{"formula": "FePdSb6", "sg": "C2/m, no. 12", "xc": "r2SCAN+rVV10", "cell volume per atom [Å³/atom]": 24.4}
{"formula": "PtTl", "sg": "P6/mmm, no. 191", "xc": "r²SCAN", "cell volume per atom [Å³/atom]": 21.9}
{"formula": "Ni32B23S", "sg": "Pm, no. 6", "case": "NSP calculation", "xc": "r²SCAN", "cell volume per atom [Å³/atom]": 8.3}
{"formula": "Ag2Te4O11", "sg": "P-1, no. 2", "xc": "HSE", "cell volume per atom [Å³/atom]": 13.3}
{"formula": "ZnGa2O4", "sg": "Imma", "xc": "HSE", "cell volume per atom [Å³/atom]": 10.3}
{"formula": "AcNbO4", "sg": "I41/a, no. 88", "xc": "r²SCAN", "cell volume per atom [Å³/atom]": 15.3}
{"formula": "CeThSi4", "sg": "I-4m2, no. 119", "xc": "r²SCAN", "cell volume per atom [Å³/atom]": 20.4}
{"formula": "Nb3Tc", "sg": "P4/mmm, no. 123", "xc": "r²SCAN", "cell volume per atom [Å³/atom]": 16.9}
{"formula": "HfFeAs", "sg": "Pnma", "xc": "r²SCAN", "cell volume per atom [Å³/atom]": 15.5}
{"formula": "MnPd15Se32", "sg": "P-1, no. 2", "xc": "r²SCAN", "cell volume per atom [Å³/atom]": 21.0}
{"formula": "Zn2Mo3O8", "sg": "P63mc", "experiment": "volume = 11.00 Å³/atom (18 K, diffraction)", "xc": "r²SCAN", "cell volume per atom [Å³/atom]": 11.0}
{"formula": "NbSi15B8P8", "sg": "C2", "xc": "r²SCAN", "cell volume per atom [Å³/atom]": 15.4}